(010) alpha-PbF2 surface [No. 62], thickness t = 9.6 Å | LAK (remark: doubtful: it includes the strain energy of another functional's geometry) | surface energy: 0.47 J/m^2
(010) Si2GeN4 surface [No. 11], thickness t = 5.9 Å | HSE06@PBE | calculated band gap: 2.96 eV
CaCo2As2, (101) film, about 11 Å thick (on the ordered crystal's own axes) | r2SCAN | calculated band gap: 0.00 eV
HfSnMoS6, two-dimensional crystal | PET-OMAD-S (machine-learned potential) | highest Γ-point phonon frequency of the simulation cell: 330.1 cm⁻¹
IrCoNiSi6 [P3m1] | PBEsol | calculated band gap: 0.00 eV
MoW2O9 [No. 164] | PBEsol | cell volume per atom: 13.7 Å^3/atom
InGaTe2, neutral tellurium vacancy (next to 3 Ga) in a sheet, vs. pure elements, 36 atoms/cell | PBE+D4 (remark: doubtful: it includes the strain energy of another functional's geometry) | defect formation energy: 2.66 eV
IrCo2 [C2/c], (001) surface, 8.3 Å film | PBE | electronic density of states near the Fermi level (within about 0.2 eV): 1.489 states/eV per atom | DOS spin polarization near E_F: -16.20 % | largest atomic spin magnetic moment: 1.775 μB
(11-20) In2Al3Sb5 surface [No. 160], thickness t = 9.0 Å | PBE | ⟨d_NN⟩: 2.719 Å | geometric slab thickness excluding atomic radii: 7.748 Å | minimum interatomic distance: 2.671 Å
In2AlAs2Sb [No. 44] | mBJ | calculated band gap: 0.77 eV
Mg2CaCl6 [No. 12], two-dimensional crystal, 2-layer | PBE+D3(BJ) | cleavage energy E_cl: 0.20 J/m^2
WMoS4 [No. 8] | HSE06@PBE | calculated minimum direct band gap: 2.079 eV [expt.: WMoS4 (alloy, P63/mmc): smallest direct gap = 1.85 eV (photoluminescence)]
Rb4PtPdC4 [No. 164] | MACE-MPA-0 (machine-learned potential) | enthalpy of formation: -0.08 eV per atom
(11-20) wurtzite CdS surface [No. 186], thickness t = 6.2 Å | HSE06@PBE | calculated band gap: 2.91 eV [expt.: bulk CdS (greenockite, P63mc): band gap = 2.4 eV]
Li4AgCuBi2 [No. 160], bismuth-site tin (next to 3 Ag, 1 Cu and 10 Li), Sn doping level: 25% | PBEsol | electronic density of states near the Fermi level (within about 0.4 eV): 0.128 states/eV per atom
V [Im-3m], (110) surface, 16.7 Å film | PBE | workfunction: 4.76 eV [expt.: V (Im-3m): work function = 4.1 eV (value at 0 K)]
(101) theta-Al2Cu surface, thickness t = 9.5 Å | PBE | calculated band gap: 0.00 eV [expt.: bulk Al2Cu (Al2Cu type, I4/mcm): band gap = 0 eV (a metal, no gap)]
(001) PtNi2 surface [No. 10], thickness t = 12.5 Å | vdW-DF-cx | electronic density of states near the Fermi level (within about 0.2 eV): 1.678 states/eV per atom | DOS spin polarization near E_F: -66.30 % | largest atomic spin magnetic moment: 0.790 μB
t-Te | PBE+D3(BJ) | cell volume per atom: 32.7 Å^3/atom [expt.: volume = 33.77 Å³/atom (diffraction)]
LaNiSi [No. 109], neutral nickel vacancy, vs. pure elements, 30 atoms/cell | r2SCAN (remark: doubtful: it includes the strain energy of another functional's geometry) | defect formation energy: 1.22 eV
BaSrTi2O6 [No. 8], neutral oxygen vacancy (site 2 of 4), vs. pure elements, 30 atoms/cell | MACE-MPA-0+D3(BJ) (machine-learned potential) | defect formation energy: 5.16 eV
WMoGe2Si2 [Amm2], (010) surface, 9.3 Å film | r2SCAN+SOC | electronic density of states near the Fermi level (within about 0.2 eV): 0.451 states/eV per atom
LiCuBr2 [No. 115] | HSE06 | calculated band gap: 3.52 eV
wurtzite InAs [P63mc], (10-10) surface, 7.5 Å film | HSE06 | ionisation energy: 5.30 eV [expt.: InAs (F-43m): ionisation energy = 5.3 eV (photoemission threshold)]
TiMnGa2 [No. 47] | PBEsol | cell volume per atom: 14.1 Å^3/atom
Si5GeN8 [No. 6] | PBE+D3 | calculated maximum bandgap in the neighbourhood of the Fermi energy: 4.143 eV | calculated ε(lowest unoccupied) − ε(highest occupied): 4.143 eV
LaNi2B2C [No. 139] | SevenNet-0 (machine-learned potential) | cell volume per atom: 11.8 Å^3/atom
(100) matlockite PbFCl surface, thickness t = 8.1 Å | PBEsol | ionisation energy: 6.74 eV
Sn3Ge2SiN8 [No. 6], neutral tin vacancy (site 1 of 3), 28-atom supercell | PBE+D3(BJ) | total magnetic moment per cell: 4 μB | largest atomic spin magnetic moment: 0.606 μB
Zr3Cu2Pd2Si2 [No. 38] | SevenNet-l3i5 (machine-learned potential) | enthalpy of formation: -0.72 eV per atom
TiMo3Te8 [No. 6], two-dimensional crystal, 2-layer | PBE+D3(BJ) | electronic density of states near the Fermi level (within about 0.2 eV): 0.413 states/eV per atom
MnFeNiPt5 [No. 71] | PBEsol | average nearest-neighbor distance around Pt (CN = 12): 2.701 Å